Simulation summary

Task: estimate the rev-vdW-DF2 result for Mo3 Te8 W1 [No. 25] (under uniaxial strain of -1% in the [100] direction).
Answer: volume 25.2 Å³ per atom

Experimentally, PdO (P42/mmc) has a volume of 12.23 Å³/atom (diffraction).
Task: estimate the GGA-PBEsol result for PdO [P63mc].
Answer: volume 11.9 Å³ per atom

Q: What does GGA-PBEsol give for C2 Pb1 Si2 Sn1 [No. 44]?
A: The volume is 18.3 Å³ per atom.

Q: What does GGA-PBEsol give for Ge1 O3 Sn1 [No. 221]?
A: The volume is 12.9 Å³ per atom.

Task: estimate the PBE+U result for Cd2 Fe1 In1 O5 [No. 194].
Answer: volume 14.3 Å³ per atom

As measured, Ni (Fm-3m) has a volume of 10.94 Å³/atom (293 K, diffraction).
Q: What does r2SCAN meta-GGA give for hcp nickel?
A: The volume is 10.5 Å³ per atom.

Measurements on SiO2 (P41212) find a volume of 14.36 Å³/atom (301 K, diffraction).
Task: estimate the MACE-MPA-0 (machine-learned potential) result for alpha-cristobalite silica [No. 92].
Answer: volume 15.5 Å³ per atom

Q: What does GGA-PBE give for tetragonal perovskite strontium hafnate (-2.4% (001) biaxial strain)?
A: The volume is 13.4 Å³ per atom.

Task: estimate the PET-OMat-S (machine-learned potential) result for C1 N1 Ta1 V1 [No. 157] (under uniaxial strain of +0.75% in the [11-20] direction).
Answer: volume 10.2 Å³ per atom

Task: estimate the GGA-PBE result for Cd1 Si1 Zn1 [No. 187] (12 GPa).
Answer: volume 16.7 Å³ per atom

As measured, unstrained PdSe2O5 (C2/c) has a volume of 14.49 Å³/atom (193 K, diffraction).
Task: estimate the rev-vdW-DF2 result for PdSe2O5 [C2/c] (-1% biaxial strain in the (010) plane).
Answer: volume 14.3 Å³ per atom

Task: estimate the PBE+D3(BJ) result for Al1 As2 In2 Sb1 [No. 44].
Answer: volume 28.6 Å³ per atom

In experiments on CaMn2O4 (Pbcm), the volume is 10.84 Å³/atom (280 K, diffraction).
Q: What does r2SCAN meta-GGA give for CaMn2O4 [I41/a] (remark: not the ground state)?
A: The volume is 11.8 Å³ per atom.

Q: What does GGA-PBEsol give for Sn5Ge4Si [Cm] (+1% uniaxial strain along [010])?
A: The volume is 28.1 Å³ per atom.

Q: What does GGA-PBE give for Ag3 Li2 Na3 Se4 [No. 8]?
A: The volume is 24.2 Å³ per atom.

Task: estimate the PET-OMAD-S (machine-learned potential) result for Mo7 N8 W1 [No. 156] (-1.5% (0001) biaxial strain).
Answer: volume 9.6 Å³ per atom